Simulation summary

| compound | symmetry | case | theory | result | experiment |
|---|---|---|---|---|---|
| CsFeS2 | Imm2, #44 | neutral interstitial oxygen atom (O_i), 32-atom cell | PBE0 | theoretical largest energy gap near the Fermi level 2.954 eV; theoretical electronic gap between occupied and empty levels 2.954 eV; net μ_spin per cell 0.000 μB; highest spin magnetic moment among all atomic sites 3.573 μB | - |
| 4H-cadmium iodide | - | tellurium replacing iodine (Te_I) (site 1 of 2), 1 in 16 | DFT-HSE06 | theoretical largest energy gap near the Fermi level 2.132 eV; theoretical electronic gap between occupied and empty levels 0.000 eV; highest spin magnetic moment among all atomic sites 0.378 μB | undoped CdI2 (P63mc): band gap 3.47 eV (an indirect gap, at an unstated temperature, from the absorption edge) |